[PET-OMat-S (machine-learned potential)] F6NiRh (space group P312, #149): single-crystal elastic constant C44 = 47.48 GPa, Hill-averaged Poisson ratio = 0.275, isotropic aggregate V_P = 4.880 km/s, isotropic aggregate V_S = 2.719 km/s, θ_D^el = 393.4 K
[DFT-PBEsol] AsHf6MnP (space group P-6, #174), nonmagnetic calculation: a = 7.298 Å, lattice constant c = 3.477 Å, density ρ = 12.76 g/cc, mean NN distance = 2.656 Å
[PET-OMat-S (machine-learned potential)] Ni3Au2Ga2 (space group R-3m): lowest zone-centre optic mode frequency (negative when imaginary) = 59.21 cm-1
[DFT-r2SCAN] CCoGaMo (space group P-6m2, #187): density ρ = 8.333 g/cc, mean NN distance = 2.150 Å, a = 2.990 Å, lattice constant c = 12.18 Å, shortest Mo nearest-neighbor distance = 2.127 Å
[DFT-PBEsol] Cu3Fe6PdRu2 (space group P4/mmm, #123): density of states within about 0.4 eV of the Fermi energy = 0.970 states/eV per atom, DOS spin polarization near E_F = -27.10 %, largest local magnetic moment (spin contribution) = 2.752 μ_B
[DFT-HSE06] Nb4MoGa (space group P4/mcc): computed band gap E_g = 0.00 eV
[DFT-r2SCAN] B2CrV (space group Amm2, #38): ΔH_f = -0.65 eV/atom
[DFT-r2SCAN] LaOSe2Te (space group P4/nmm, #129), (001) biaxial strain, ε = +1.5%: lattice strain perpendicular to the (001) planes = -0.940 %
[DFT (LDA)] Sb2Ga2P3As (space group P3m1): computed band gap E_g = 0.00 eV
[r2SCAN+rVV10] Ni3B2 (space group Immm) (remark: doubtful: it includes the strain energy of another functional's geometry): ΔH_f = -0.24 eV/atom
[DFT-HSE06] CeZnPO (space group R-3m), +0.75% biaxial strain in the (10-10) plane: largest local magnetic moment (spin contribution) = 0.938 μ_B
[HSEsol] Au4Cd3Zr2 (space group P-3m1, #164): computed band gap E_g = 0.00 eV
[DFT-r2SCAN] Pt3Rh (space group Pmmn, #59) (remark: doubtful): density of states within about 0.2 eV of the Fermi energy = 0.965 states/eV per atom
[SevenNet-l3i5 (machine-learned potential)] Y2GeC (space group P63/mmc): ΔH_f = -0.52 eV/atom
[rVV10] C8H4I2O2 (space group C2/c, #15): atomic volume = 14.4 Å^3/atom
[DFT-r2SCAN] Pb3Sr (space group Pm-3m, #221): atomic volume = 31.4 Å^3/atom [measured: Pb3Sr (P4/mmm): volume = 30.84 Å³/atom (diffraction)]
[DFT-PBEsol] rocksalt NpS: density ρ = 11.25 g/cc, mean NN distance = 2.708 Å, a = 5.416 Å, mean S-site bond distance (CN = 6) = 2.708 Å [measured: a = 5.527 Å (300 K)]
[r2SCAN+rVV10] C22H10Cl4N2 (space group P-1, #2): computed band gap E_g = 1.46 eV
[SCAN] CuMgSTe (space group P4/mmm, #123), at 3 GPa: atomic volume = 18.9 Å^3/atom
[DD-r2SCANH] BiCl6Cu2Tl (space group R-3, #148): computed band gap E_g = 4.07 eV
[SG4] Bi4Hf2Ni2Pd2Ti (space group Pm, #6), at 8 GPa: density of states within about 0.4 eV of the Fermi energy = 0.557 states/eV per atom
[DFT-HSE06] anhydrous phase B (Mg14O24Si5), (001) biaxial strain, ε = +1%: computed band gap E_g = 6.61 eV
[AM05] AlAs2In3N2 (space group Cm, #8): density of states within about 0.2 eV of the Fermi energy = 0.053 states/eV per atom
[DFT-HSE06] Cs3Rb2CuBiSb (space group R3m): atomic volume = 44.1 Å^3/atom